Computed values

compound & symmetry & system & functional & remark & result & experimental value \\
\hline
Sn3Pb3S2Te4 & Pm & +1% uniaxial strain along [100] & DFT-HSE06 & - & theoretical smallest direct gap 0.354 eV & - \\
tetragonal CuAgSeO4 & #82 & - & rVV10 & - & E_form -0.5 eV atom⁻¹ & - \\
tetragonal WPBi & #139 & - & rev-vdW-DF2 & - & volume per atom 20 A^3/atom & - \\
211 MAX phase AlTi2C & - & +2% strain along [0001], no Poisson relaxation & DFT-PBEsol & - & near-Fermi-level density of states (DOS, window half-width ≈ 0.2 eV) 0.346 states/eV per atom; strain energy per atom 4.739 meV per atom; uniaxial stress (+ tensile, − compressive) 5.400 GPa & - \\
Fe3Co4Ni5 & Pmm2 & +1% biaxial strain in the (001) plane & DFT-PBEsol & - & near-Fermi-level density of states (DOS, window half-width ≈ 0.4 eV) 0.924 states/eV per atom; spin polarization near the Fermi level -41.57 %; maximum local spin moment 2.693 μ_B; strain energy per atom 1.742 meV per atom; average in-plane stress (tensile positive) 2.684 GPa & - \\
ZrTi2PdNi3P4 & Pm & +3% biaxial strain in the (001) plane & DFT-PBEsol & - & volume per atom 14 A^3/atom & - \\
monoclinic C6ClI2N3O6 & #5 & - & rVV10 & - & ρ 2.513 g/cm³; average nearest-neighbor distance 1.416 angstrom; lattice parameter a 11.82 angstrom; unit-cell edge length b 9.422 angstrom; c 5.945 angstrom; β (conventional cell) 94.79 deg & - \\
orthorhombic Sn2Y & #63 & - & vdW-DF3-opt2 & - & near-Fermi-level density of states (DOS, window half-width ≈ 0.2 eV) 0.443 states/eV per atom & - \\
triclinic Sc4CSeS2 & #2 & +1.2% (001) biaxial strain & DFT-PBEsol & - & near-Fermi-level density of states (DOS, window half-width ≈ 0.4 eV) 0.332 states/eV per atom; strain energy per atom 3.133 meV per atom; average in-plane stress (tensile positive) 2.489 GPa & - \\
orthorhombic Cu2MnB4 & #71 & - & MACE-MPA-0 (machine-learned potential) & doubtful: it relaxed to a cell whose proportions differ from the given one's by over 8% & incompressibility 127 GPa & - \\
tetragonal Al3NiRhPt & #99 & - & DFT-HSE06 & - & E_form -1.0 eV atom⁻¹ & - \\
tetragonal AlCdAg6 & #123 & - & DFT (LDA) & - & near-Fermi-level density of states (DOS, window half-width ≈ 0.2 eV) 0.297 states/eV per atom & - \\
α′-FeCo & - & - & DFT-PBEsol & - & volume per atom 11 A^3/atom & volume 11.66 Å³/atom (diffraction) \\
rhombohedral InBiF6 & #148 & - & DFT-PBEsol & doubtful: it relaxed to a cell whose proportions differ from the given one's by over 8% & elastic constant C13 11.01 GPa; elastic constant C33 37.63 GPa; elastic constant C44 21.47 GPa; ν_VRH 0.049; longitudinal wave speed cL in a polycrystal 2.275 km s⁻¹; polycrystalline transverse sound velocity 1.566 km s⁻¹ & - \\
tetragonal In2CuNaSe4 & #121 & - & MACE-MPA-0 (machine-learned potential) & - & Hill-averaged shear modulus GH 11.85 GPa; Young's modulus E in the Hill approximation 32.29 GPa; elastic constant C11 49.41 GPa; elastic constant C12 35.21 GPa; elastic constant C13 33.27 GPa; elastic constant C33 48.71 GPa & - \\
LaAg2Ga2 & I4/mmm & - & DFT-PBEsol & - & near-Fermi-level density of states (DOS, window half-width ≈ 0.2 eV) 0.557 states/eV per atom & - \\
cubic Ir2Nb & #227 & - & DFT-PBEsol & without LO-TO splitting & highest optical phonon frequency at Γ 293 cm-1 & - \\
rhombohedral Be2Hg3S5 & #160 & -3% strain along [0001], no Poisson relaxation & DFT-PBEsol & - & mh* (harmonic average over directions) 0.186 m_0; strain energy per atom 9.707 meV per atom; uniaxial stress (+ tensile, − compressive) -5.021 GPa & - \\
orthorhombic Zn2Mg3S2Te3 & #44 & - & DFT-PBEsol & - & lattice parameter a 4.249 angstrom; unit-cell edge length b 4.252 angstrom; c 29.61 angstrom; ρ 4.038 g/cm³; average nearest-neighbor distance 2.550 angstrom & - \\
monoclinic C12H10O2 & #14 & - & SCC-DFTB+LJ (tight binding) & - & theoretical smallest direct gap 2.837 eV & - \\
triclinic C5H10N10O2 & #2 & - & TASK & doubtful & mh* (harmonic average over directions) 4.945 m_0 & - \\
orthorhombic Mg3BeTeS3 & #38 & - & BEEF-vdW & - & E_form -1.2 eV atom⁻¹ & - \\
rhombohedral GaZnAg2Y4 & #166 & - & DFT-PBEsol & - & near-Fermi-level density of states (DOS, window half-width ≈ 0.2 eV) 0.925 states/eV per atom; Hill-averaged shear modulus GH 29.49 GPa; Young's modulus E in the Hill approximation 77.98 GPa; elastic constant C11 119.0 GPa; elastic constant C12 53.83 GPa; elastic constant C13 47.12 GPa & - \\
Fe2Co3PtNi2 & Pmm2 & - & DFT-r2SCAN & - & volume per atom 12 A^3/atom & - \\